First-principles data

According to r2SCAN+rVV10 with independent particles and G0W0's gap, at long wavelengths, NaTaTe2 in P63/mmc has a Δn(ω→0) in the IPA of 0.828 and a zero-frequency IPA refractive index n(0) of 3.63.
At the DFT-r2SCAN level, TcAl in P4/mmm shows a formation energy from the elements of -0.29 eV/atom.
At the r2SCAN+rVV10 level, KTe in Cmcm shows a mass density of 3.35 g/cm³, an energy above the lowest-energy combination of other phases of 30 meV/atom, a crystal binding energy relative to isolated atoms of 2.70 eV/atom and a Fermi-level density of states of 0.28 per eV per atom.
According to DFT-HSE06, GaAlF4 in P4/mmm has a calculated energy gap of 4.99 eV.
According to DFT-PBEsol, KAgSb in P63/mmc has a total magnetic moment per atom of 0.00 μB per atom.
According to DFT-r2SCAN, LiRuGa2 in Fm-3m has an average volume per atom of 13.5 Å³ per atom. Experiment gives it a volume of 14.03 Å³/atom (diffraction).
At the DFT-r2SCAN level, Cd(SCN)2 in C2/m shows an average volume per atom of 19.9 Å³ per atom.
At the DFT-HSE06 level, CsAl(CO3)2 in R-3m shows a total magnetic moment per atom of 0.00 μB per atom.
According to DFT-r2SCAN, Hf2GeAs3 in P-4m2 has a mass density of 9.74 g/cm³, an energy above the lowest-energy combination of other phases of 20 meV/atom, a crystal binding energy relative to isolated atoms of 4.99 eV/atom and a Fermi-level density of states of 0.31 per eV per atom.
According to r2SCAN+rVV10, Rb2NaBiF6 in Fm-3m has a mass density of 4.84 g/cm³ and a crystal binding energy relative to isolated atoms of 3.94 eV/atom.
At the r2SCAN+rVV10 level, TlInS2-II shows a m*_DOS,e of 0.58 m_e, an electron effective mass in the lightest direction of 0.19 m_e, an electron effective mass in the heaviest direction of 0.32 m_e, an energy separation to the next conduction band at the CBM of 1.60 eV, a hole density-of-states effective mass of 1.00 m_e and an effective hole mass m_h* along the direction of smallest mass of 0.14 m_e.
At the an optimally tuned hybrid (PBE-based, with a spin-orbit correction) level, Al2TeS4 in I4/m shows a calculated optimally tuned hybrid-functional separation between the lowest direct gap and the fundamental gap of 0.29 eV.
At the DFT-PBEsol level, ThRhSi2 in Cmcm shows a formation energy from the elements of -1.03 eV/atom.
According to DFT-r2SCAN, Bi(C2O4)F in C2/m has an average volume per atom of 13.7 Å³ per atom.
According to DFT-PBEsol, LiMg2Ga2 in P4/m has a total magnetic moment per atom of 0.00 μB per atom.
At the DFT-PBEsol level, PdPtCd2 in P4/mmm shows a lowest principal resistivity ρ_min at 300 K (phonon scattering only) of 2.18 μΩ-cm, a ρ_max/ρ_min over crystal directions of 2.12, a ρ_ph(77 K) from Ziman's resistivity formula of 0.68 μΩ-cm, a phonon-limited TCR at 300 K of 0.35 % per K, a Drude transport lifetime τ_tr at T = 300 K of 31.7 fs and a plasma frequency (PBEsol) of 6.78 eV.